As measured, Cs2TiCl6 (Fm-3m) has a volume of 29.64 Å³/atom (diffraction). We ran DFT-PBE on vacancy-ordered double perovskite Cs2TiCl6 and found that its mean atomic volume is 33 Å³ per atom.

We ran DFT-PBE on τ-boride Hf2Co21B6 and found that its mean atomic volume is 10 Å³ per atom.

When orthorhombic SnGe4Si (Imm2, orthorhombic) is calculated with GFN1-xTB (tight binding), the mean atomic volume is 25 Å³ per atom.

In the lab, LaB6 (Pm-3m) shows a volume of 10.26 Å³/atom (diffraction). We ran r²SCAN+rVV10 on LaB6 (Pm-3m) and found that its mean atomic volume is 10 Å³ per atom.

When orthorhombic ordered Ga0.5Al0.5P (Ima2, orthorhombic) is calculated with DFT-PBEsol, the mean atomic volume is 20 Å³ per atom.

When monoclinic YScAl2N4 (C2/m, monoclinic) is calculated with PET-OMAD-S (machine-learned potential), the mean atomic volume is 11 Å³ per atom.

In experiments on unstrained Mg2SiO4 (Pnma), the volume is 10.37 Å³/atom (diffraction). When trigonal Mg2SiO4 (P-3m1, trigonal) (-1% uniaxial strain along [0001]) is calculated with DFT-PBEsol, the mean atomic volume is 10 Å³ per atom.

When trigonal ordered HgS0.5Se0.5 (P3m1, trigonal) (-1.2% biaxial strain in the (0001) plane) is calculated with PBE+D3(BJ), the mean atomic volume is 28 Å³ per atom.